ordered W0.6Mo0.4Ge0.2Si1.8 (Fmm2, orthorhombic), neutral tungsten monovacancy (next to 10 Si), supercell size: 45 atoms
functional: BEEF-vdW
average DOS within approximately ±0.4 eV of the Fermi level: 0.143 states/eV per atom

La5Ru2Ga (Fmmm, orthorhombic), yttrium atom occupying a lanthanum lattice site (site 1 of 3), 1/20 substitution
functional: r2SCAN
energy of substitution: -0.05 eV

AuGeP2 (I-42d, tetragonal), (110) surface, 7.8 Å thin film
functional: r2SCAN
nearest-neighbor distance averaged over all atoms: 2.328 Å
height difference between the highest and lowest nuclei in the film: 6.297 Å
smallest interatomic separation: 2.274 Å

rock-salt ScN (Fm-3m, cubic), neutral scandium monovacancy, 32-atom supercell, Sc-rich conditions
functional: LDA
remark: doubtful: it includes the strain energy of another functional's geometry
ΔEf: 10.09 eV

Co4Rh2Ni5 (P1, triclinic)
functional: r2SCAN
heat of formation: 0.00 eV atom⁻¹

BaCaZn (P4/nmm, tetragonal), (110) surface, 10.9 Å thin film
functional: r2SCAN+SOC
E_vac − EF: 2.53 eV

MgPd2Cu, slab cut parallel to the (110) plane, thickness ≈ 11 Å, Mn substituted for the outermost Cu
functional: WC
remark: doubtful
DOS spin polarization near EF: -15.98 %

Mg3Ru2PtSn3 (P-62m, hexagonal)
functional: SevenNet-0 (machine-learned potential)
C44: 30.44 GPa
isotropic Poisson ratio (VRH): 0.352
polycrystalline longitudinal elastic wave velocity vl: 4.125 km s⁻¹
transverse sound velocity vt of the polycrystalline aggregate: 1.971 km s⁻¹
Debye temperature derived from elastic moduli: 251.7 K

ordered Ba0.5Sr0.5Te (R3m, rhombohedral), (11-20) surface, 4.7 Å thin film
functional: PBEsol+D3(BJ)
remark: doubtful: it includes the strain energy of another functional's geometry
specific surface energy: 0.70 J m-2

KGa (Pnma, orthorhombic), (001) surface, 12.7 Å thin film
functional: HSE06
E_vac − EF: 2.41 eV

Ag3Cu2Al2 (R3m, rhombohedral), iron atom occupying a copper lattice site (next to 6 Ag and 6 Cu), 1/8 substitution
functional: r2SCAN
energy of substitution: 0.74 eV

BeZnS2, (010) film, about 12 Å thick ({10-10} on the underlying hexagonal axes), with Se for the outermost S
functional: HSEsol
calculated bandgap: 3.62 eV

AlPSe3 (C2/m, monoclinic), neutral selenium-on-phosphorus antisite, supercell size: 30 atoms
functional: r2SCAN
remark: doubtful: the run may have ended in a false, metastable or unconverged electronic or spin state
net spin magnetic moment per cell: 0.000 μ_B
highest spin moment of any atom: 0.000 μ_B

CrAl2 (I4_1/amd, tetragonal), (001) surface, 5.8 Å thin film
functional: r2SCAN
specific surface energy: 1.53 J m-2

YbCeSe3 (Cmcm)
functional: PBEsol
cell parameter a: 3.978 Å
lattice constant b: 13.15 Å
unit-cell edge length c: 9.613 Å
density: 7.263 g cm⁻³
nearest-neighbor distance averaged over all atoms: 2.796 Å
smallest interatomic separation: 2.723 Å
measured: a = 4.023, b = 13.065, c = 9.885 Å (diffraction, on the paper's own axes)

SrAc2S2H4 (I4/mmm, tetragonal)
functional: PBEsol
lowest Γ-point phonon frequency excluding acoustic modes (imaginary reported as negative): 58.16 cm⁻¹

Ca2NiCu (R3m, rhombohedral)
functional: HSE06
calculated bandgap: 0.00 eV

MgPd2Ga (P4/mmm, tetragonal), neutral gallium monovacancy, supercell size: 32 atoms
functional: HSE06
average DOS within approximately ±0.4 eV of the Fermi level: 0.317 states/eV per atom

Ru3Ir2NiAl2 (P4/mmm, tetragonal), (110) surface, 7.7 Å thin film
functional: HSE06
average DOS within approximately ±0.2 eV of the Fermi level: 0.746 states/eV per atom

CsLi2Sb (Pmmn, orthorhombic)
functional: r2SCAN
remark: doubtful
mh* (harmonic average over directions): 0.401 m0

chalcopyrite CdGeP2 (I-42d, tetragonal), titanium atom occupying a cadmium lattice site, 1/8 substitution
functional: DD-PBE0
calculated max. energy gap near EF: 0.840 eV
calculated E_LUMO − E_HOMO: 0.840 eV
net spin magnetic moment per cell: 2 μ_B
highest spin moment of any atom: 1.291 μ_B
measured: undoped CdGeP2 (I-42d): band gap 1.8 eV (0 K)

ordered BiSbS1.5Te1.5 (P2/m, monoclinic), 2D slab, number of layers: 2
functional: HSE06+D3
calculated direct band gap: 0.619 eV

rhombohedral BaBiO3 (R-3)
functional: GAM
calculated max. energy gap near EF: 0.328 eV
calculated E_LUMO − E_HOMO: 0.328 eV

MgNi2Si2 (I4/mmm, tetragonal), (100) surface, 9.5 Å thin film
functional: r2SCAN
E_vac − EF: 4.61 eV